DFT results

Q: What does GGA-PBEsol give for D019 GaTi3 (P63/mmc, no. 194) (ε_biax = -0.75% in the (0001) plane)?
A: The atomic volume is 15.5 Å³ per atom.
In the lab, unstrained GaTi3 (P63/mmc) shows a volume of 16.54 Å³/atom (diffraction).

Task: estimate the GGA-PBEsol result for TiZrHf2O8 (Cm, no. 8) (-1.5% [001] uniaxial strain).
Answer: atomic volume 13.2 Å³ per atom

Q: What does GGA-PBEsol give for Fe2MoHfSb2 (R3m, no. 160) (ε_biax = +1.5% in the (0001) plane)?
A: The atomic volume is 17.4 Å³ per atom.

Task: estimate the PET-OMAD-S (machine-learned potential) result for Ag3Sn (Pm-3m).
Answer: atomic volume 18.2 Å³ per atom
Measurements on Ag3Sn (Pmmn) find a volume of 18.49 Å³/atom (diffraction).

Task: estimate the GFN1-xTB (tight binding) result for Ga6N5P (P3m1, no. 156) (ε_biax = +2% in the (0001) plane).
Answer: atomic volume 15.1 Å³ per atom

Q: What does GGA-PBE give for omega-Nb?
A: The atomic volume is 18.5 Å³ per atom.
Measurements on Nb (Im-3m) find a volume of 18.07 Å³/atom (diffraction).

Q: What does MACE-MPA-0 (machine-learned potential) give for Ga2AsSb (Pmm2, no. 25) (ε_biax = +1.2% in the (100) plane)?
A: The atomic volume is 27.1 Å³ per atom.

Task: estimate the GGA-PBEsol result for ZrSnCa2O6 (Fm-3m, no. 225).
Answer: atomic volume 13.4 Å³ per atom

Q: What does SevenNet-l3i5 (machine-learned potential) give for SnCSi2S8 (P3m1)?
A: The atomic volume is 45.7 Å³ per atom.

Task: estimate the GGA-PBE result for Zr4SiGe3 (Pmm2, no. 25).
Answer: atomic volume 21.4 Å³ per atom

Task: estimate the GGA-PBE result for CdPbSSe (P63mc, no. 186) (-0.75% [0001] uniaxial strain).
Answer: atomic volume 29.5 Å³ per atom

Task: estimate the GGA-PBEsol result for CeRuPO (P4/nmm) (at 10 GPa).
Answer: atomic volume 14.5 Å³ per atom